Q: What does hybrid DFT (HSE06) give for β-trilithium tantalate (P = 5 GPa)?
A: The calculated smallest valence-to-conduction band gap at the same k-point is 6.182 eV.
Measurements on Li3TaO4 (C2/c) at ambient pressure find a smallest direct gap of 4.85 eV (diffuse reflectance).

Q: What does EAM (force field) give for Pd5Au in Cmmm?
A: The mean atomic volume is 15.1 Å³/atom.

Q: What does evGW@r2SCAN give for SnWO5 in C2 (+3% strain along [010], no Poisson relaxation)?
A: The calculated band gap is 4.67 eV.

Q: What does SOGGA give for RbKNaP in P63mc?
A: The second-order elastic constant C13 is 10.20 GPa, the second-order elastic constant C33 is 23.17 GPa, the second-order elastic constant C44 is 10.32 GPa, the polycrystalline Poisson's ratio ν (Hill average) is 0.249, the isotropic aggregate VP is 3.623 km s⁻¹ and the S-wave velocity of the polycrystalline material is 2.095 km s⁻¹.

Task: estimate the hybrid DFT (HSE06) result for Y6In3O2 in I4/mmm (under biaxial strain of +1.6% in the (001) plane).
Answer: mean atomic volume 25.0 Å³/atom

Task: estimate the PET-OMAD-S (machine-learned potential) result for Cd6LaSc in P4/mmm (-0.8% biaxial strain in the (001) plane).
Answer: mean atomic volume 22.4 Å³/atom

Q: What does hybrid DFT (HSE06) give for CaGeSeO6 in P312?
A: The electron band mass is 0.54 m_0.

Task: estimate the DFT (r2SCAN) result for Cd3S2Te in Cm (under biaxial strain of +3% in the (001) plane).
Answer: electron band mass 0.12 m_0

Task: estimate the optPBE-vdW result for C13H9BrN2O2Te in P21/c (remark: doubtful).
Answer: harmonic average of the effective mass of holes over crystal directions 5.986 m_0

Task: estimate the hybrid DFT (HSE06) result for BeSb2 in P21/c (P = 5 GPa).
Answer: calculated band gap 0.93 eV

Task: estimate the SOGGA11 result for W5Ta4Co in P4/mmm (same cell size and shape as Nb5Ta4Co).
Answer: magnetic moment 0.16 μB/atom

Q: What does MS-PBEl give for NbRuCoTi in F-43m (remark: not the ground state)?
A: The magnetic moment is 0.44 μB/atom.